HSE06+D3 gives La₂O₂Te (space group I4/mmm) a net moment of 0.00 μB/atom.
HSE06 gives Sc3Al5O12 (space group Ia-3d) a volume of 9.9 Å³/atom.
HSE06 gives Sr₃Ga₃SbSi₂O₁₄ (space group P321) a calculated band gap of 5.52 eV.
PET-MAD, on structures that it relaxed and DFT didn't predicts that a RhCu₂(0001) slab (space group P3̄m1) (remark: on (0001), next to Cu) has a barrier to splitting gaseous H2 by a learned potential, which relaxed the structures of 0.28 eV, a transition-state energy for splitting H2 by a learned potential, which relaxed the structures of 0.28 eV and an energy of H2's fragments side by side by a learned potential, which relaxed the structures of -0.75 eV.
r2SCAN predicts that the (010) surface of Ta4Nb8O28BrF3 (space group Cmmm) has a surface energy of 0.44 J/m2.
r2SCAN gives double perovskite La₂MgRuO₆ a net moment of 0.20 μB/atom.
r2SCAN+rVV10 predicts that a chalcopyrite AgInS₂(101) slab (space group I4̄2d) has a semilocal ionisation energy of 5.88 eV and a semilocal electron affinity of 5.01 eV.
r2SCAN predicts that Ba₂₄Hf₅RuO₃₆ (space group P3̄) has an energy of formation of -3.01 eV/atom.
rev-vdW-DF2 predicts that the (0001) surface of 1T-RhTe2 (space group P-3m1) has a surface energy of 0.40 J/m2.
r2SCAN predicts that the (310) surface of AgNiPd2O6 (space group Cmmm) has a surface energy of 1.47 J/m2.
r2SCAN predicts that the (100) surface plane of maslovite (BiPtTe) (remark: on (100), O next to Bi, H to Pt) has a barrier to splitting adsorbed H2O in r2SCAN of 1.17 eV, a barrier to splitting gaseous H2O in r2SCAN of 0.94 eV, an energy of H2O's fragments side by side in r2SCAN of 0.66 eV and a transition-state energy for splitting H2O in r2SCAN of 0.937 eV.
r2SCAN gives a Nb₃Pd(310) slab (space group Pm3̄n) a surface energy of 2.54 J/m2.
r2SCAN+rVV10 gives the (10-1) surface of Sc6Sb5Te (space group C2/m) a work function of 4.00 eV.
r2SCAN gives CrMn2AlB4 (space group Pmmm) a volume of 9.0 Å³/atom.
r2SCAN+rVV10 gives DySbTe2Se (space group R-3m) a volume of 31.6 Å³/atom.
r2SCAN+rVV10 predicts that Y₃P₂Se (space group P3̄m1) has a density of 4.89 g/cm³, an energy above competing phases of -5 meV/atom, a cohesive energy of 5.83 eV/atom and a states at Fermi level of 0.21 per eV per atom.
r2SCAN predicts that CaMoO3 (space group Pnma) has a density of 5.16 g/cm³, an energy above competing phases of 35 meV/atom, a cohesive energy of 5.86 eV/atom and a states at Fermi level of 0.25 per eV per atom. In the lab, it shows a density of 5.171 g/cm³ (perovskite type, X-ray cell volume).
r2SCAN gives Al₇CrW₁₂O₄₈ (space group P1) (remark: the magnetic order is undecided) a largest atomic moment of 2.34 μB, a magnetisation of 0.03 T and a lead of parallel spins over the best other order of 0.0 meV per magnetic atom.
r2SCAN predicts that a dilute Ag solute in Zr₅TiN₆ (space group C2/m) has a heat of solution of Ag on N's site of 5.30 eV, a heat of solution of Ag on N's site at saturation of 5.30 eV and a change of volume by one atom of Ag on N's site of 16.3 Å³.
HSE06 predicts that AgZn₂AlSe₄ (space group I4̄) has a calculated band gap of 2.09 eV.
r2SCAN+U gives weberite-type Ag₂NiCrF₇ (space group Imma) an elongation of the equilibrium shape of 1.38, a flatness of the equilibrium shape of 1, a share of the equilibrium shape on its main form of face of 34 %, a mean surface energy of the equilibrium shape of 0.71 J/m², a formation energy of a 5 nm particle of -2.105 eV per atom and a sphericity of the equilibrium shape of 0.923.
r2SCAN predicts that V₃Te₂ (space group I4/mmm) (remark: the magnetic order is undecided) has a largest atomic moment of 1.77 μB, a magnetisation of 0.18 T, a size of the spin polarisation at Fermi level of 42 % and a lead of parallel spins over the best other order of -40 meV per magnetic atom.
r2SCAN gives Ag₃NbSe₄ (space group P4̄3m) a density of 5.09 g/cm³, an energy above competing phases of -40 meV/atom and a cohesive energy of 3.64 eV/atom.
HSE06 gives PbZrO3 (space group Pbam) a volume of 14.3 Å³/atom. Experiment gives it a volume of 14.27 Å³/atom (100 K, diffraction).
r2SCAN predicts that the (110) surface of Tc2Ge (space group I4/mmm) has a surface energy of 1.79 J/m2.
LDA gives L21 MgNi₂Sb an energy of formation of -0.27 eV/atom.
vdW-DF-cx gives GeMoO2 (space group R-3m) a volume of 11.8 Å³/atom.
r2SCAN predicts that Pb₂SiO₆ (space group C2/c) has a bulk modulus of 43 GPa.
r2SCAN gives an ErPd₃Zn₂(101̄1) slab (space group P6₃/mmc) a work function of 3.91 eV.
r2SCAN gives V₃S₄ (space group P6₃/m) a volume of 18.4 Å³/atom. Measurements on it find a volume of 16.99 Å³/atom (295 K, diffraction).
r2SCAN gives the (310) surface of Ta11V4 (space group P42/mnm) a work function of 4.07 eV.
r2SCAN+rVV10 predicts that CsAuGeSe₃ (space group C2/m) has a volume of 31.8 Å³/atom.